Calculated properties

- rock-salt HfC in Fm-3m, biaxially strained by +1% in the (001) plane: RPBE volume 13.0 Å³/atom
- scheelite SrWO4 in I41/a, at 4 GPa: GGA-PBEsol volume 13.8 Å³/atom
- Ti3VO8 in Cm, biaxially strained by +2% in the (001) plane: PET-OMat-S (machine-learned potential) volume 12.5 Å³/atom
- KCo2In9 in P6/mmm, pressurized to 2 GPa: r²SCAN volume 22.7 Å³/atom; vs lab value: KCo2In9 (P6/mmm) at ambient pressure: volume = 23.63 Å³/atom (293 K, diffraction)
- SrHgPBr in Pmm2, [010] axis strained uniaxially by +1%: PBE+D3(BJ) volume 29.5 Å³/atom
- MgSnZn4O6 in P3m1: GGA-PBE volume 13.3 Å³/atom
- orthorhombic BaTiO3: GGA-PBE volume 13.6 Å³/atom; vs lab value: volume = 12.87 Å³/atom (diffraction)
- HfZrSi4 in Pmma, +1% biaxial strain in the (010) plane: PET-OMAD-S (machine-learned potential) volume 16.3 Å³/atom